Calculated properties

| Formula | Space group | Case | experiment | Functional | Remark | Result |
|---|---|---|---|---|---|---|
| 1T-HfSe2 | P-3m1 | -1.5% uniaxial strain along [11-20], other dimensions held | - | PBE+D3(BJ) | without LO-TO splitting | ω_max(Γ) 224 1/cm |
| LiBiTi₂O₆ | R3 | biaxially strained by -1% in the (0001) plane | - | GGA-PBEsol | - | volume per atom 11.1 Å³ per atom |
| Co₂CuAl | P3m1 | - | - | LAK | - | magnetic moment per atom 0.90 Bohr magnetons per atom |
| CuAu-I ordered In₀.₅Ga₀.₅As | - | - | - | MACE-MPA-0 (machine-learned potential) | - | volume per atom 26.8 Å³ per atom |
| Hg₃SSeTe | P3m1 | - | - | r²SCAN | doubtful | enthalpy of formation -0.18 eV/atom |
| ordered Zr₀.₅Ti₀.₅Si | Pmn2₁ | biaxially strained by -1.6% in the (001) plane | - | MACE-MPA-0 (machine-learned potential) | - | energy relative to the unstrained structure 8.805 meV atom⁻¹; average in-plane stress (tensile positive) -5.553 GPa |
| BaCu₂As₂ | C2/m | - | - | GGA-PBEsol | - | density of electronic states g(E) within roughly 0.2 eV on either side of the Fermi level 0.446 states/eV per atom |
| ordered In₀.₂₅Ga₀.₂₅Al₀.₅Sb | Pmm2 | at 1 GPa | - | r2SCAN+D4 | - | hole conductivity effective mass (directional harmonic mean) 0.142 m₀ |
| AgAuO | P4/mmm | at 2.5 GPa | - | GGA-PBEsol | - | volume per atom 15.2 Å³ per atom |
| GaTaO₄ | Cmc2₁ | - | - | GGA-PBE | - | unit-cell parameter a 3.728 Å; unit cell dimension b 16.15 Å; unit-cell parameter c 5.172 Å; density 6.713 g/cm³; nearest-neighbor distance averaged over all atoms 1.906 Å; minimum first-shell distance around Ga 1.890 Å |
| PbSrTiZrO₆ | F4̄3m | - | - | SevenNet-l3i5 (machine-learned potential) | without LO-TO splitting | ω_max(Γ) 811 1/cm |
| ordered InP₀.₇₅Sb₀.₂₅ | Amm2 | under uniaxial strain of -1.2% in the [010] direction | - | GFN1-xTB (tight binding) | - | energy relative to the unstrained structure 0.726 meV atom⁻¹; applied uniaxial stress (σ > 0 for tension) -0.692 GPa |
| KYCrO₃ | Imm2 | - | - | GGA-PBEsol | not the ground state | density of electronic states g(E) within roughly 0.2 eV on either side of the Fermi level 0.424 states/eV per atom; spin polarization near the Fermi level 74.33 % |
| Sr₂ZrGeO₆ | Fm3̄m | - | - | GGA-PBEsol | - | static εr 31.8 |
| Cr₂O₃ | R3̄c | biaxially strained by -3% in the (0001) plane | unstrained Cr2O3 (R-3c): ordered moment 2.8 μB (for Cr, 4.2 K) | GGA-PBE | - | largest local magnetic moment (spin contribution) 2.469 μ_B |
| VSe₂ | - | ultrathin sheet, +1% uniaxial strain along the shortest lattice vector, other dimensions fixed | - | GGA-PBE | not the ground state | work function Φ 5.02 eV |
| ordered Hf₀.₂Zr₀.₈N | I4/m | biaxially strained by +1.2% in the (100) plane | - | revPBE | - | density of electronic states g(E) within roughly 0.2 eV on either side of the Fermi level 0.350 states/eV per atom; energy relative to the unstrained structure 5.202 meV atom⁻¹; average in-plane stress (tensile positive) 5.623 GPa |
| ordered In₀.₅Al₀.₅N | P3m1 | - | In0.5Al0.5N (alloy, wurtzite, P63mc): optical gap 2.56 eV (film, sputtered on sapphire, degenerate n-type 10^20-10^21 cm-3, Burstein-Moss shifted) | GW (G0W0@PBE) | - | calculated energy band gap 2.02 eV |
| HfMoTe₄ | - | ultrathin sheet, strained +0.8% along both in-plane axes | - | GGA-PBEsol | - | work function Φ 5.17 eV |
| ordered Ba₀.₅Ca₀.₅SnO₃ | P4/mmm | - | - | SCAN | - | calculated energy band gap 1.45 eV |
| Na₄TeO₅ | P1̄ | biaxially strained by -3.6% in the (100) plane | Na4TeO5 (P-1): a = 5.563, b = 5.714, c = 8.462 Å (on the paper's own axes) | GGA-PBE | - | unit-cell parameter a 5.823 Å; unit cell dimension b 5.606 Å; unit-cell parameter c 8.322 Å; density 4.105 g/cm³; nearest-neighbor distance averaged over all atoms 2.095 Å; minimum first-shell distance around Na 2.262 Å |
| CrW₃C₂N₂ | Fmm2 | - | - | GGA-PBEsol | without LO-TO splitting | ω_max(Γ) 732 1/cm |
| AuCrS2 | P-3m1 | - | - | r2SCAN+rVV10 | doubtful | density of electronic states g(E) within roughly 0.2 eV on either side of the Fermi level 0.089 states/eV per atom; spin polarization near the Fermi level 61.81 % |
| InAl₂PAs₂ | Imm2 | - | - | GGA-PBE | - | hole conductivity effective mass (directional harmonic mean) 0.193 m₀ |